First-principles data

When rhombohedral elemental antimony (space group R-3m) (pressurized to 2 GPa) is calculated with DFT-PBEsol, the lattice constant a is 4.284 angstrom, the unit cell dimension c is 10.79 angstrom, the crystallographic density Dx is 7.072 g/cm^3, the mean nearest-neighbour distance is 2.920 angstrom, the minimum first-shell distance around Sb is 2.920 angstrom and the distance from Sb to its farthest first-shell neighbor is 3.210 angstrom. When Sb (hexagonal, R-3m) at ambient pressure is measured, the density is 6.69 g/cm³ (293 K). When Sb (rhombohedral, R-3m) at ambient pressure is measured, a = 4.31, c = 11.25 Å.
We ran SevenNet-l3i5 (machine-learned potential) on CuSn₃ (space group P4/mmm) (remark: doubtful: it relaxed to a cell whose proportions differ from the given one's by over 8%) and found that its ΔEf is 0.08 eV per atom.
We ran DFT-PBE on B1 lithium chloride and found that its cell volume per atom is 17.2 Å³/atom. When it is measured, the volume is 17.00 Å³/atom (diffraction).
When cubic boron nitride (pressurized to 12 GPa) is calculated with DFT-PBEsol, the direction-averaged lattice contribution to the thermal conductivity at 300 K is 1044 W m-1 K-1 and the isotopically pure lattice thermal conductivity κ_pure at 300 K, averaged over x, y and z is 2142 W m-1 K-1. As measured, BN (cubic, F-43m) at ambient pressure has a thermal conductivity of 760 W/(m K) (300 K).
When chalcopyrite-type LiN₂P (pressurized to 20 GPa) is calculated with DFT-PBEsol (remark: doubtful), the c-axis lattice thermal conductivity at 300 K is 88.94 W m-1 K-1.
When rock-salt magnesium selenide (space group Fm-3m) is calculated with PBEsol+D3(BJ), the modulus of rigidity (Hill average) is 50.89 GPa, the Young's modulus E in the Hill approximation is 123.5 GPa, the C11 is 155.4 GPa, the C44 is 44.25 GPa and the aggregate shear-wave velocity VS is 3.436 km/s.
When antifluorite dilithium selenide (ε = +2% along [111], all other strain components zero) is calculated with GLLB-SC, the calculated lowest direct band-gap energy E_dir is 5.752 eV.
When cobalt monotelluride (space group P6₃/mmc) is calculated with DFT-PBE, the cell volume per atom is 17.8 Å³/atom.
We ran DFT-PBEsol on trilithium antimonide (space group Fm-3m) and found that its cell volume per atom is 17.0 Å³/atom. As measured, Li3Sb (Fm-3m) has a volume of 17.64 Å³/atom (diffraction).
When niobium dicarbide (space group P6/mmm) is calculated with DFT-PBE, the cell volume per atom is 9.2 Å³/atom.
We ran r2SCAN+SOC on Al₂NbRu (space group I-4m2) and found that its cell volume per atom is 15.1 Å³/atom.
When Mo₂Ta (space group I4/mmm) is calculated with DFT-PBE, the cell volume per atom is 16.5 Å³/atom.
We ran DFT-PBEsol on Cu3Au-type Ir₃Ti and found that its cell volume per atom is 14.1 Å³/atom. In experiments on Ir3Ti (Pm-3m), the volume is 14.36 Å³/atom (diffraction).
When dimagnesium silicide (space group Fm-3m) ((110) biaxial strain, ε = +1%) is calculated with DFT-PBEsol, the total energy per atom referenced to zero strain is 1.705 meV per atom and the average in-plane stress (σxx + σyy)/2 (tensile > 0) is 1.281 GPa.
When CaGaGeH (space group P3m1) is calculated with DFT-HSE06, the calculated energy band gap is 0.89 eV.
When ordered Cd₀.₅Zn₀.₅Te (space group P-4m2) is calculated with DFT-PBEsol, the elastic Debye temperature θD is 187.3 K.
We ran DFT-PBEsol on zinc-blende cadmium(II) selenide ((001) biaxial strain, ε = -0.8%) and found that its cell volume per atom is 28.1 Å³/atom. In the lab, unstrained CdSe (P63mc) shows a volume of 28.05 Å³/atom (diffraction).
We ran DFT-PBEsol on rock-salt lithium bromide and found that its cell volume per atom is 19.8 Å³/atom. Measurements on it find a volume of 20.81 Å³/atom (diffraction).
We ran DFT-PBEsol on AlB2-type TiB2 (space group P6/mmm) and found that its B0 is 266 GPa. In experiments on it, the bulk modulus is 244 GPa.
When cadmium metaarsenate (space group P-31m) is calculated with DFT-PBEsol (remark: doubtful), the c-axis lattice thermal conductivity at 300 K is 5.754 W m-1 K-1.
We ran DFT-PBE on cubic barium ruthenium trioxide (remark: doubtful) and found that its cell volume per atom is 13.5 Å³/atom. Measurements on BaRuO3 (R-3m) find a volume of 13.78 Å³/atom (diffraction).
When ScAu2 (space group I4/mmm) is calculated with DFT (LDA), the ΔEf is -0.89 eV per atom. In experiments on ScAu2 (I4/mmm), the formation enthalpy is -250.2 kJ/mol (high-temperature direct synthesis calorimetry).
When GeRuTi (space group P4/nmm) is calculated with PET-MAD-S 1.6 (machine-learned potential), the ΔEf is -0.61 eV per atom.
When rutile stannic oxide ((001) biaxial strain, ε = -0.8%) is calculated with DFT-PBEsol, the B0 is 201 GPa. In the lab, unstrained SnO2 (P42/mnm) shows a bulk modulus of 205 GPa.